## MnRhCd₂ [No. 225], at 1.5 GPa
PBE results
net moment: 0.91 μB/atom

## NdVO₃ [No. 221]
r²SCAN+rVV10 results
net moment: 1.00 μB/atom

## Mn₂Fe₃Pt₄Ni₃ [No. 38], -3% uniaxial strain along [001]
PBE results
net moment: 1.57 μB/atom

## CoPt₃Ni₂ [No. 10]
WC results
net moment: 0.71 μB/atom

## NiPd [No. 129]
r2SCAN results
net moment: 0.51 μB/atom

## Ba₂FeNbO₆ [No. 123], -3% biaxial strain in the (110) plane
AM05 results
remark: not the ground state
net moment: 0.36 μB/atom

## L12 MnPt₃ [No. 221], at 12 GPa
r2SCAN results
net moment: 1.14 μB/atom
lab value: MnPt3 (Cu3Au type, Pm-3m) at ambient pressure: saturation moment per atom = 1.01 μB (0 K, ordered state)

## SrNi₂As₂O₈ [No. 148]
r2SCAN results
net moment: 0.00 μB/atom

## FeO [Fm-3m], started as R-3m
PBE results
net moment: 2.00 μB/atom

## CrSbO₄ [No. 63]
PBE results
remark: not the ground state
net moment: 0.50 μB/atom

## Mn₂SeTe [No. 10], +3% uniaxial strain along [001]
PBE results
net moment: 0.00 μB/atom

## bcc Fe
r2SCAN results
net moment: 2.68 μB/atom
lab value: saturation moment per atom = 2.22 μB (bulk)

## Sr2CoTeO6 [I4/m]
PBE results
net moment: 0.30 μB/atom

## MnMgCl₂Br₂ [No. 12]
PBE results
net moment: 0.83 μB/atom

## Sr₂Ca₂Mn₂O₇ [No. 14]
r2SCAN results
net moment: 0.62 μB/atom

## Ni₃Fe [No. 139], +2.4% biaxial strain in the (001) plane, other dimensions held
PBEsol results
net moment: 1.14 μB/atom
lab value: unstrained Ni3Fe (Cu3Au type, Pm-3m): saturation moment per atom = 1.2 μB (0 K, ordered state)

## Ca₂SrIrO₆ [No. 225], on the lattice of Ba2SrIrO6
PBEsol results
net moment: 0.20 μB/atom

## Ti₄FeS₈ [No. 216]
r2SCAN results
net moment: 0.18 μB/atom

## Gd5Co6In11 [Cmmm]
PBE+U results
net moment: 1.53 μB/atom

## BiRuAl₂O₆ [No. 146]
PBE results
net moment: 0.10 μB/atom

## Mo4InSe8 [F-43m]
PBEsol results
net moment: 0.07 μB/atom

## MnPd₂As [No. 225]
PBE results
net moment: 1.07 μB/atom

## FeB [Pnma], +1.2% uniaxial strain along [010]
PBEsol results
net moment: 0.55 μB/atom
lab value: unstrained FeB (beta-FeB type, Pnma): saturation moment per atom = 0.55 μB (4 K, magnetometry)

## MgCr₂S₄ [No. 227], on the lattice of CdCr2S4
r2SCAN results
net moment: 0.86 μB/atom

## L10 PdMn
PBEsol results
remark: not the ground state
net moment: 2.24 μB/atom

## V₂S₃Se, atomically thin sheet, +2% biaxial strain in its plane
PBEsol results
net moment: 0.28 μB/atom

## Mn₆SnGeC₂ [No. 123]
r2SCAN results
net moment: 1.63 μB/atom
lab value: MnSn0.166667Ge0.166667C0.333333 (alloy, Pm-3m): saturation moment per atom = 0.144 μB (1.8 K, isothermal magnetization M(H))

## KTiOTe [No. 25], -2% biaxial strain in the (010) plane
PBE results
net moment: 0.28 μB/atom

## Ba2CoNiSe4 [P4mm]
r2SCAN results
net moment: 0.29 μB/atom

## fcc Ni
AM05 results
net moment: 0.65 μB/atom
lab value: saturation moment per atom = 0.6 μB (bulk value)

## Ca₂Mn₂O₅ [No. 55]
PBEsol results
remark: not the ground state
net moment: 0.89 μB/atom

## MnCoPd2 [Pmmm], +1% uniaxial strain along [001]
LAK results
remark: doubtful: the cells may be in different spin or electronic states, so their differences needn't come from the stated change
net moment: 1.67 μB/atom